formula  space group  case  method  remark  cell volume per atom [Å³ per atom]  measured
CdBe3SeTe3  Amm2  -  PBEsol+D3(BJ)  -  22.6  -
barium hydride nitride (Ba2NH)  No. 164  -  rVV10  -  23.1  Ba2NH (R-3m): volume 23.97 Å³/atom (293 K, diffraction)
TiZrHfSe5S  No. 8  -  rVV10  -  24.5  -
K2CdO2  I4/mmm  -  r2SCAN+rVV10  -  20.8  K2CdO2 (Pbcn): volume 19.20 Å³/atom (diffraction)
Sn3C  No. 164  -  r2SCAN  -  24.0  -
ZnAgSr  No. 129  -  r2SCAN  -  25.8  -
NbTi2C2Si  No. 187  -  HSE06  -  12.1  -
K3AgO2  Ibam  -  MACE-MPA-0 (machine-learned potential)  -  21.8  K3AgO2 (P212121): volume 21.24 Å³/atom (diffraction)
MgZn2O3  I4/mmm  +0.75% biaxial strain in the (001) plane  r2SCAN-L  -  9.8  -
ordered Sn0.25Ge0.25Si0.5O2  No. 71  -  PET-OMat-S (machine-learned potential)  -  9.6  -
MoTiP2  No. 164  -  PBEsol+SOC  -  14.3  -
AlPtTi  No. 194  -  MS0  -  15.1  -
ordered Sc3Pd2Al0.5In0.5  No. 139  -  r2SCAN  -  19.0  -
ordered Hf0.5Zr1.5Pd  No. 99  -  PBEsol  -  19.3  -
ordered AlP0.5As0.25Sb0.25  No. 160  -  LDA  -  22.6  -
CdAl2O4  P-42m  -  r2SCAN  -  13.1  -
TiCs2Se3  No. 63  -  HSE06  -  35.6  -
anti-Ruddlesden-Popper Sr4Sb2O  I4/mmm  -  MACE-MPA-0 (machine-learned potential)  -  31.0  -
Pt2Rh2VTi3  No. 69  -  HSE06  not the ground state; doubtful  14.6  -
BiMgRb  No. 129  (110) biaxial strain, ε = -1.5%  PBEsol  -  34.3  -
ZnAsS3  No. 12  (001) biaxial strain, ε = +1.5%  LDA  -  20.0  -
H  P63/mmc  at 2 GPa  sX-LDA  -  6.4  -
ordered Sn0.5Si0.5Ge2N4  No. 6  -  HSEsol+SOC  -  12.4  -
AgBrCl  No. 11  [010] axis strained uniaxially by -1%  vdW-DF-C09  -  24.6  -